crystal & space group & theory & result & measured \\
\hline
zinc-blende ZnTe & - & DFT-PBEsol & ρ$_{calc}$ 5.733 g/cm3; average nearest-neighbor distance ⟨d$_{NN}$⟩ 2.628 Å; lattice parameter a 6.069 Å; average distance from the Zn site to its 4 nearest neighbors 2.628 Å & density 5.51 g/cm³ (300 K), a = 6.09 Å (zincblende, 300 K) \\
Zn2C & Fm-3m & DFT-PBEsol & ρ$_{calc}$ 7.033 g/cm3; average nearest-neighbor distance ⟨d$_{NN}$⟩ 2.220 Å; lattice parameter a 5.128 Å; average distance from the Zn site to its 4 nearest neighbors 2.220 Å & - \\
hexagonal Ti$_{3}$Sn & - & DFT-PBEsol & ρ$_{calc}$ 6.275 g/cm3; average nearest-neighbor distance ⟨d$_{NN}$⟩ 2.880 Å; lattice parameter a 5.841 Å; cell parameter along the c axis 4.699 Å; average distance from the Ti site to its 12 nearest neighbors 2.904 Å & density 6 g/cm³, a = 5.9 Å (Ni3Sn type) \\
AlB2-type niobium diboride & P6/mmm & DFT-PBEsol & ρ$_{calc}$ 6.968 g/cm3; average nearest-neighbor distance ⟨d$_{NN}$⟩ 2.001 Å; lattice parameter a 3.096 Å; cell parameter along the c axis 3.288 Å; average distance from the Nb site to its 12 nearest neighbors 2.429 Å & density 7 g/cm³ (ε, hexagonal, theoretical density), a = 3.089, c = 3.3 Å (ε, AlB2 type) \\
purple plague (gold dialuminide) & Fm$\bar{3}$m & DFT-PBEsol & ρ$_{calc}$ 7.704 g/cm3; average nearest-neighbor distance ⟨d$_{NN}$⟩ 2.599 Å; lattice parameter a 6.003 Å; average distance from the Al site to its 4 nearest neighbors 2.599 Å & density 7.5 g/cm³ (C1), a = 6.01 Å (fluorite type) \\
CaNi2P2 & I4/mmm & DFT-PBEsol & ρ$_{calc}$ 5.278 g/cm3; average nearest-neighbor distance ⟨d$_{NN}$⟩ 2.397 Å; lattice parameter a 3.862 Å; cell parameter along the c axis 9.258 Å; average distance from the Ca site to its 16 nearest neighbors 2.988 Å & a = 3.916, c = 9.363 Å \\
ordered Nb$_{0.75}$Ta$_{0.25}$N & P$\bar{6}$m2 & DFT-PBEsol & ρ$_{calc}$ 10.26 g/cm3; average nearest-neighbor distance ⟨d$_{NN}$⟩ 2.191 Å; lattice parameter a 2.955 Å; cell parameter along the c axis 11.04 Å; average distance from the Ta site to its 6 nearest neighbors 2.190 Å & - \\
half-Heusler NbCoSb & F$\bar{4}$3m & DFT-PBEsol & ρ$_{calc}$ 8.853 g/cm3; average nearest-neighbor distance ⟨d$_{NN}$⟩ 2.554 Å; lattice parameter a 5.899 Å; average distance from the Co site to its 8 nearest neighbors 2.554 Å & density 8.844 g/cm³ (half-Heusler, polycrystal, from lattice constant, hot pressed at 900 C, X-ray density), a = 5.901 Å (half-Heusler, polycrystal, hot pressed at 900 C, trace Nb3Sb, X-ray diffraction) \\
ScAl2GaN4 & R-3m & DFT-PBEsol & ρ$_{calc}$ 5.008 g/cm3; average nearest-neighbor distance ⟨d$_{NN}$⟩ 2.082 Å; lattice parameter a 2.979 Å; cell parameter along the c axis 29.07 Å; average distance from the Al site to its 6 nearest neighbors 2.061 Å & - \\
cubic Laves phase HfZn$_{2}$ & - & DFT-PBEsol & ρ$_{calc}$ 10.86 g/cm3; average nearest-neighbor distance ⟨d$_{NN}$⟩ 2.704 Å; lattice parameter a 7.232 Å; average distance from the Hf site to its 16 nearest neighbors 3.032 Å & a = 7.32 Å (experimental value quoted from Drašner and Blažina) \\
Ti$_{2}$CSn MAX phase & P6$_{3}$/mmc & DFT-PBEsol & ρ$_{calc}$ 6.462 g/cm3; average nearest-neighbor distance ⟨d$_{NN}$⟩ 2.325 Å; lattice parameter a 3.139 Å; cell parameter along the c axis 13.64 Å; average distance from the Sn site to its 12 nearest neighbors 3.036 Å & density 6.4 g/cm³ (theoretical density from lattice parameters), a = 3.163, c = 13.675 Å \\
NbPt & P6$_{3}$/mmc & DFT-r2SCAN & ρ$_{calc}$ 12.60 g/cm3; average nearest-neighbor distance ⟨d$_{NN}$⟩ 2.684 Å; lattice parameter a 4.046 Å; cell parameter along the c axis 5.352 Å; average distance from the Pt site to its 8 nearest neighbors 2.688 Å & - \\
ordered Zr$_{0.5}$Ti$_{0.5}$WN$_{2}$ & I$\bar{4}$m2 & DFT-r2SCAN & ρ$_{calc}$ 11.21 g/cm3; average nearest-neighbor distance ⟨d$_{NN}$⟩ 2.149 Å; lattice parameter a 4.380 Å; cell parameter along the c axis 8.693 Å; average distance from the W site to its 6 nearest neighbors 2.182 Å & - \\
beryllium monoxide & P4$_{2}$/mnm & DFT-PBEsol & ρ$_{calc}$ 2.901 g/cm3; average nearest-neighbor distance ⟨d$_{NN}$⟩ 1.618 Å; lattice parameter a 4.614 Å; cell parameter along the c axis 2.690 Å; shortest distance between beryllium and a neighbouring atom 1.618 Å & density 2.69 g/cm³ (beta, tetragonal), a = 4.75, c = 2.74 Å (β, high-temperature phase, prepared at 2100 C, X-ray diffraction) \\
Al$_{2}$Ir & P4/mmm & DFT-r2SCAN & ρ$_{calc}$ 8.053 g/cm3; average nearest-neighbor distance ⟨d$_{NN}$⟩ 2.548 Å; lattice parameter a 4.260 Å; cell parameter along the c axis 2.797 Å; average distance from the Al site to its 15 nearest neighbors 3.226 Å & - \\
In3N2As & P3m1 & DFT-PBEsol & ρ$_{calc}$ 6.513 g/cm3; average nearest-neighbor distance ⟨d$_{NN}$⟩ 2.231 Å; lattice parameter a 3.711 Å; cell parameter along the c axis 9.566 Å; average distance from the N site to its 4 nearest neighbors 2.210 Å & - \\